{"compound": "demicheleite-(Br) (BiSBr)", "system": "-1.5% biaxial strain in the (100) plane", "method": "HSE06@PBE", "computed band gap [eV]": 2.61, "measured": "unstrained BiSBr (Pnma): optical gap 1.96 eV (optical absorption)"}
{"compound": "ordered Mg0.5Cd0.25Zn0.25O", "space_group": "P3m1, No. 156", "system": "+2% biaxial strain in the (11-20) plane, other dimensions held", "method": "DFT-PBEsol", "mean distance to the nearest neighbour [Å]": 2.018, "shortest distance from O to its first shell of neighbours [Å]": 1.978, "longest distance from O to its first shell of neighbours [Å]": 2.236}
{"compound": "Ta2SSe3", "space_group": "R3m", "system": "+3% biaxial strain in the (0001) plane, other dimensions held", "method": "PBE+D3(BJ)", "energy relative to the unstrained cell [meV/atom]": 23.14, "mean in-plane stress, positive in tension [GPa]": 5.746}
{"compound": "V3NbO8", "space_group": "Cmmm, No. 65", "system": "+1.12% shear strain between [001] and [010]", "method": "DFT-PBEsol", "magnetic moment [μB/atom]": 0.33}
{"compound": "Sn4S5Se3", "space_group": "P3m1", "system": "-4.5% biaxial strain in the (0001) plane, other dimensions held", "method": "B3LYP", "computed smallest direct gap [eV]": 1.598, "measured": "unstrained SnS1.25Se0.75 (alloy, P-3m1): optical gap 1.71 eV (300 K, piezoreflectance)"}
{"compound": "Lu2ScTiO6", "space_group": "I4/m", "method": "HSE06+D3(BJ)-ATM", "magnetic moment [μB/atom]": 0.10}
{"compound": "hexagonal CdS", "system": "+0.8% biaxial strain in the (0001) plane", "method": "DFT-HSE06", "computed band gap [eV]": 1.92, "measured": "unstrained CdS (P63mc): band gap 2.42 eV (bulk)"}
{"compound": "WS2", "system": "nanosheet", "method": "rev-vdW-DF2", "ionization potential [eV]": 5.92}
{"compound": "ordered Cd0.5Zn0.5Te", "space_group": "P3m1, No. 156", "method": "PBE+D3", "bulk modulus [GPa]": 43}
{"compound": "Al2GaP3", "space_group": "I-4m2, No. 119", "system": "on the lattice of GaAl2As3", "method": "DFT-PBEsol", "electron effective mass [m_e]": 0.14}
{"compound": "TlCu2Te2", "space_group": "I4/mmm, No. 139", "system": "at 3 GPa", "method": "DFT-PBE", "density of states within about 0.2 eV of the Fermi level [states/eV per atom]": 0.343}
{"compound": "In2GaAlO6", "space_group": "P-6m2", "method": "GW (G₀W₀@PBE)", "computed band gap [eV]": 3.49}